DFT results

With r2SCAN+rVV10, we obtain for Cd4AsPI2 (space group I-42m) an atomic volume of 32.2 A^3/atom.
Calculations on Li2Ca2NdYF12 (space group P3) with r2SCAN0 yield an atomic volume of 11.5 A^3/atom.
Calculations on MnAl2Sn (space group P4/nmm) with r²SCAN yield an atomic volume of 18.1 A^3/atom.
With r2SCAN+rVV10, we obtain for MoSe4 (space group P4/mmm) an atomic volume of 21.6 A^3/atom.
With r2SCAN+rVV10, we obtain for TbSn3Bi5 (space group P3m1) an atomic volume of 34.5 A^3/atom.
With r²SCAN, we obtain for Ba2GaSe3 (space group Cmce) an atomic volume of 35.0 A^3/atom.
Calculations on V9Cr3Ni4 (space group P42/mmc) with r²SCAN yield an atomic volume of 12.4 A^3/atom.
With r2SCAN+rVV10, we obtain for Zr2OSe3 (space group P-3m1) an atomic volume of 21.7 A^3/atom.
Calculations on Li2HgCdBi2 (space group P21/m) with r2SCAN+D4 yield an atomic volume of 26.6 A^3/atom.
With r2SCAN+rVV10, we obtain for Zn2SnSb2 (space group Cmcm) an atomic volume of 28.1 A^3/atom.
With r²SCAN, we obtain for CrMoO3 (space group R3c) an atomic volume of 10.6 A^3/atom.
With r2SCAN+U, we obtain for Ti2GeO5 (space group P21/c) an atomic volume of 11.9 A^3/atom.
When CuAl2O4 (Fd-3m) is measured, the volume is 9.40 Å³/atom (diffraction). Calculations on copper(II) aluminate (space group I-42d) with r2SCAN+U yield an atomic volume of 10.6 A^3/atom.
With r2SCAN+rVV10, we obtain for TiO(NO3)2 (space group I-4) an atomic volume of 15.6 A^3/atom.
With r2SCAN+rVV10, we obtain for RuIr2O7 (space group C2/c) an atomic volume of 10.4 A^3/atom.
Calculations on BaZn2O3 (space group Immm) (no spin) with r²SCAN yield an atomic volume of 13.3 A^3/atom.
Calculations on Ni3Pt4 (space group I4/mmm) with r²SCAN yield an atomic volume of 13.4 A^3/atom.
Calculations on NiAlAsSe (space group P-3m1) with r2SCAN+rVV10 yield an atomic volume of 20.2 A^3/atom.
With r²SCAN, we obtain for Mn3FeTiN4 (space group Cmm2) an atomic volume of 11.6 A^3/atom.
With r2SCAN+U, we obtain for SrCo2GeO6 (space group R-3) an atomic volume of 12.2 A^3/atom.
With r²SCAN, we obtain for CdGa4O4 (space group P21/c) an atomic volume of 16.1 A^3/atom.
With HSE06, we obtain for Ba3Mn2As2Te2 (space group I4/mmm) an atomic volume of 30.2 A^3/atom.
With r²SCAN, we obtain for V2RuAg (space group I4/mmm) an atomic volume of 14.3 A^3/atom.
Calculations on TiVMn2 (space group Fm-3m) with r²SCAN yield an atomic volume of 13.1 A^3/atom.